{"compound": "orthorhombic strontium zirconium oxide", "space_group": "Pnma, orthorhombic", "method": "DFT (PBEsol)", "calculated smallest valence-to-conduction band separation at the same k-point [eV]": 3.77}
{"compound": "orthorhombic diindium tritelluride", "space_group": "Imm2, orthorhombic", "method": "r2SCANh", "calculated smallest valence-to-conduction band separation at the same k-point [eV]": 1.13, "lab value": "In2Te3 (F-43m): smallest direct gap 1.14 eV (298 K)"}
{"compound": "kesterite-type CZGS", "method": "r2SCAN0", "calculated smallest valence-to-conduction band separation at the same k-point [eV]": 3.05, "lab value": "band gap 2.25 eV (single crystal, spectroscopic ellipsometry at room temperature)"}
{"compound": "HgCr2S4", "space_group": "Fd-3m", "method": "HSE06+D3", "remark": "D3 may have made this false", "m_spin(Cr) [Bohr magnetons]": 2.84, "lab value": "ordered moment 2.71 μB (for Cr, 4.2 K)"}
{"compound": "AlB2-type TaB2", "space_group": "P6/mmm", "method": "BLYP", "elastic stiffness constant C33 [GPa]": 348, "elastic stiffness constant C44 [GPa]": 166, "elastic stiffness constant C66 [GPa]": 207}
{"compound": "chalcopyrite AgAlSe2", "space_group": "I-42d", "method": "revPBE+D3", "calculated smallest valence-to-conduction band separation at the same k-point [eV]": 1.41, "lab value": "band gap 2.55 eV"}
{"compound": "cubic uranium trialuminide", "space_group": "Pm-3m, cubic", "method": "HSE06 hybrid DFT", "m_spin(U) [Bohr magnetons]": 2.42}
{"compound": "orthorhombic chromium(III) oxide chloride", "space_group": "Pmmn, orthorhombic", "method": "HSE06+D3", "cell volume per atom [Å^3/atom]": 15.6}